Calculated properties

Crystal & Symmetry & System & Method & Remark & top zone-centre optical mode [cm^-1] & experiment \\
\hline
ZB InP & - & +0.8% uniaxial strain along [001] & GFN1-xTB (tight binding) & without LO-TO splitting & 332 & unstrained InP (zinc blende, F-43m): highest zone-centre phonon 302 cm⁻¹ (confocal micro-Raman) \\
zinc-blende BeSe & - & - & GGA-PBE & without LO-TO splitting & 494 & BeSe (F-43m): highest zone-centre phonon 501 cm⁻¹ (film, Raman scattering) \\
ordered Ge$_{0.125}$Si$_{0.875}$ & #6 & - & LDA & without LO-TO splitting & 508 & - \\
rutile SnO$_{2}$ & #136 & - & GGA-PBEsol & without LO-TO splitting & 733 & highest zone-centre phonon 782 cm⁻¹ (rutile, single crystal, B2g, Raman active) \\
HgSnSeTe & #46 & - & SevenNet-0 (machine-learned potential) & without LO-TO splitting & 149 & - \\
ordered Cs$_{0.5}$Li$_{1.5}$O & #164 & - & GGA-PBE & without LO-TO splitting & 858 & - \\
TiPtSi & #216 & - & GGA-PBEsol & without LO-TO splitting & 295 & - \\
Ni$_{3}$Pd & #225 & at 8 GPa & GGA-PBE & without LO-TO splitting & 247 & - \\
PtPdSi & #189 & -1.5% biaxial strain in the (0001) plane & SevenNet-l3i5 (machine-learned potential) & without LO-TO splitting & 369 & - \\
cubic Li$_{3}$Sb & - & - & MACE-MPA-0 (machine-learned potential) & without LO-TO splitting & 335 & - \\
GaTaC$_{2}$ & #186 & on the lattice of GaVC2 & PET-OMAD-S (machine-learned potential) & without LO-TO splitting & 879 & - \\
ZnSnO$_{2}$ & #99 & - & SevenNet-0+D3(BJ) (machine-learned potential) & doubtful: it relaxed to a cell whose proportions differ from the given one's by over 8%; without LO-TO splitting & 472 & - \\
Pb$_{3}$CdSeTe$_{3}$ & #47 & - & GFN1-xTB (tight binding) & without LO-TO splitting & 166 & - \\
Sc2InN3 & I4/mmm & - & PET-MAD-S 1.6 (machine-learned potential) & without LO-TO splitting & 581 & - \\
ordered In$_{0.5}$Al$_{0.5}$N & #123 & - & GGA-PBEsol & without LO-TO splitting & 629 & - \\
MoCr$_{2}$Pb$_{6}$ & #21 & - & PET-OMat-S (machine-learned potential) & not the ground state; without LO-TO splitting & 126 & - \\
CaLa$_{2}$Ti & #164 & - & PET-OMAD-S (machine-learned potential) & without LO-TO splitting & 183 & - \\
B2 MgAg & Pm-3m & - & EAM (force field) & without LO-TO splitting & 236 & - \\
SiGe & Pmma & +0.5% biaxial strain in the (001) plane & PET-OMat-S (machine-learned potential) & without LO-TO splitting & 466 & Si0.5Ge0.5 (diamond-type random alloy, Fd-3m): highest zone-centre phonon 490 cm⁻¹ (film, 300 K, Raman scattering) \\
SnZrSi$_{2}$O$_{8}$ & #156 & - & MACE-MPA-0+D3(BJ) (machine-learned potential) & without LO-TO splitting & 1097 & - \\
NiAl$_{5}$ & #38 & - & EAM (force field) & doubtful: it relaxed to a cell whose proportions differ from the given one's by over 8%; without LO-TO splitting & 289 & - \\
hexagonal diamond Si & P63/mmc & +4.5% biaxial strain in the (0001) plane & optB86b-vdW & without LO-TO splitting & 482 & unstrained Si (4-layer polytype, P63/mmc): highest zone-centre phonon 516 cm⁻¹ (powder, Raman at room temperature) \\
CsCl-type RbBr & Pm-3m & +1.5% uniaxial strain along [110] & GGA-PBE & without LO-TO splitting & 66 & RbBr (Fm-3m): highest zone-centre phonon 88 cm⁻¹ (film, far-infrared transmission) \\
GaAlNP & #160 & - & LDA & without LO-TO splitting & 675 & - \\